Simulation summary

We ran DFT-PBEsol on PtCaGe in Pnma, orthorhombic and found that its mean atomic volume is 19 Å³/atom. Experiment gives PtCaGe (Pnma) a volume of 19.59 Å³/atom (diffraction).
We ran DFT-r2SCAN on ZnNiU in P6̄2m, hexagonal and found that its mean atomic volume is 17 Å³/atom.